DFT results

Sb2 Se2 Te1 (R3m, no. 160) | r2SCAN+rVV10 | mean atomic volume 29 Å3/atom; vs experiment: volume = 28.79 Å³/atom (diffraction)
Sc2 Si1 Te1 (R-3m, no. 166) | r2SCAN+rVV10 | shear modulus 45 GPa | Young's modulus of elasticity 112 GPa